Ge$_3$La$_2$Zn$_6$ [P$\bar{6}$2m, No. 189] was studied in PET-OMat-S (machine-learned potential), where its volume equals 20 Å^3/atom. In the lab, Ge3La2Zn6 (P-62m) shows a volume of 19.41 Å³/atom (diffraction). Within DFT-LDA, RhRu$_2$ [P$\bar{3}$m1, No. 164] is found to have a volume of 13 Å^3/atom. InCr3O4Cl4 [Pmm2] was studied in rVV10, where its volume equals 17 Å^3/atom. Within r2SCAN+rVV10, ordered Sb$_2$Se$_{1.5}$S$_{1.5}$ [P2/m, No. 10] is found to have a volume of 26 Å^3/atom. La$_4$Sn$_3$ [I$\bar{4}$3d, No. 220] was studied in DFT (PBEsol), where its volume equals 32 Å^3/atom. Within DFT (PBE), Y3TaO7 [Cmcm] is found to have a volume of 13 Å^3/atom. When Y3TaO7 (C2221) is measured, the volume is 13.17 Å³/atom (diffraction). Within DFT (PBEsol), L12 Ni$_3$Pd [Pm$\bar{3}$m, No. 221] is found to have a volume of 12 Å^3/atom. Within DFT (PBE), ordered Hf$_{0.5}$Zr$_{0.5}$GeO$_4$ [C222, No. 21] is found to have a volume of 13 Å^3/atom.